DFT results

Formula & Space group & Case & Theory & Remark & Result & experimental value \\
\hline
MnBi2Te4 & - & 2D slab, two layers, parallel, Te over Bi & LDA & - & net magnetization 0.71 Bohr magnetons per atom & - \\
Hf2CN & P4/mmm & 1 + 1 superlattice & PBE & - & atomic volume 12.1 Å³/atom & - \\
AlGaP2 & #115 & 2 + 2 superlattice & MACE-MPA-0+D3(BJ) (machine-learned potential) & - & atomic volume 20.2 Å³/atom & - \\
SnPbZrRuO6 & #160 & 1 + 1 superlattice & MACE-MPA-0 (machine-learned potential) & - & enthalpy of formation -1.83 eV/atom & - \\
BiSbSeTe2 & - & 2D slab, two layers, parallel, Te over Se & PBE+D3(BJ) & - & interlayer binding energy E_b of the two sheets 0.434 J/m2 & - \\
Ta2NbVC2 & #156 & 1 + 1 superlattice & SevenNet-0 (machine-learned potential) & - & G_VRH 66.60 GPa; VRH-averaged elastic modulus E 179.6 GPa; stiffness matrix element C11 305.2 GPa; stiffness matrix element C12 132.1 GPa; stiffness matrix element C13 148.6 GPa; stiffness matrix element C33 310.6 GPa & - \\
PtS2 & - & 2D slab, two layers, turned 180°, S over a deeper S & HSE06@PBE & - & theoretical E_g 1.79 eV & - \\
HgAs2 & I4122 & - & LAK & - & DOS within ~0.4 eV of E_F 0.140 states/eV per atom & - \\
SnSi2 & #74 & - & r2SCAN & - & DOS within ~0.4 eV of E_F 0.104 states/eV per atom & - \\
V2GaP & #194 & - & PET-MAD-S 1.6 (machine-learned potential) & - & stiffness matrix element C44 135.9 GPa; frequency of the highest optical mode at Γ in the computed cell 470.4 cm⁻¹ & - \\
Cd2SeTe & P3m1 & - & PBE & - & lattice constant a 4.532 Å; lattice constant c 7.419 Å; volumetric mass density 5.429 g/cm3; mean distance to the closest neighbouring atom 2.734 Å; average distance from Se to its 4 nearest neighbors 2.724 Å & - \\
AgAuTl2O4 & #187 & - & r2SCAN & doubtful: it includes the strain energy of another functional's geometry & enthalpy of formation -0.56 eV/atom & - \\
InS & - & 2D slab, two layers, turned 180°, S over a hollow & optB88-vdW & - & IP 6.39 eV & - \\
InTe & - & sheet, two layers, turned 180°, Te over a hollow & r2SCAN & - & IP 5.18 eV & - \\
ZrCl & - & 2D slab, two layers, turned 180°, Cl over Cl & LDA & - & work function 4.06 eV & - \\
NbS2 & - & sheet, two layers, turned 180°, S over a hollow & PBE+D3(BJ) & - & work function 6.09 eV & - \\
Li2SrTa2O7 & I4/mmm & - & PBEsol & - & atomic volume 11.8 Å³/atom & volume 11.83 Å³/atom (diffraction) \\
CuAu-ordered Ga2PAs & - & - & PBEsol & - & Θ_D (elastic) 377.4 K & - \\
Pb2ZrRuO6 & R3m & - & LDA & - & net magnetization 0.20 Bohr magnetons per atom & - \\
Mn2Fe2Pt2CoNi & #6 & 1 + 1 superlattice & LDA & doubtful: the average over energy may be far from the value at the Fermi level itself, and can even change the other way & DOS within ~0.4 eV of E_F 1.301 states/eV per atom & - \\
Cs2Cd2Br3Cl3 & #166 & 2 + 2 superlattice & HSE06@PBE & - & theoretical E_g 2.07 eV & - \\
NbPbSi2C2Sn2 & #6 & 1 + 1 superlattice & PBEsol+SOC & doubtful: it includes the strain energy of another functional's geometry & enthalpy of formation 0.25 eV/atom & - \\
TiZrSi & #63 & - & PBEsol & - & volumetric mass density 5.343 g/cm3; mean distance to the closest neighbouring atom 2.624 Å; lattice constant a 3.796 Å; b lattice parameter 9.860 Å; lattice constant c 5.553 Å; average distance from Si to its 9 nearest neighbors 2.729 Å & - \\
Ba2Cd2BiAsF2 & P4mm & 1 + 1 superlattice & PET-MAD-S 1.6 (machine-learned potential) & - & atomic volume 25.2 Å³/atom & - \\
Ni2Pt2GeSi3 & #6 & 2 + 2 superlattice & MACE-MPA-0 (machine-learned potential) & - & atomic volume 14.1 Å³/atom & - \\
TiCl4 & #13 & - & PBE+D3(BJ) & - & lattice constant a 6.093 Å; b lattice parameter 7.183 Å; lattice constant c 5.910 Å; volumetric mass density 2.561 g/cm3; mean distance to the closest neighbouring atom 2.258 Å; conventional-cell β 108.0 deg & TiCl4 (P21/c): density 2.06 g/cm³ (solid, below melting point) \\
SnSb & #191 & 1 + 1 superlattice & r2SCAN & - & DOS within ~0.4 eV of E_F 0.513 states/eV per atom & - \\
BiSbS3 & - & sheet, two layers, turned 180°, S over S & PBE+D3(BJ) & - & lattice constant a 3.932 Å; mean distance to the closest neighbouring atom 2.733 Å; vertical distance between the top and bottom atoms 16.65 Å; vertical separation of the two layer centers 10.07 Å & - \\
PbCl2 & - & 2D slab & LDA & - & theoretical lowest direct bandgap 3.356 eV & - \\
PbSe & - & 2D slab, two layers, parallel, Pb over a hollow & HSE06 & - & theoretical E_g 0.55 eV & - \\
SnS2 & - & 2D slab & HSEsol & - & theoretical E_g 2.34 eV & - \\
CoPdNi & #156 & - & EAM (force field) & - & atomic volume 12.6 Å³/atom & - \\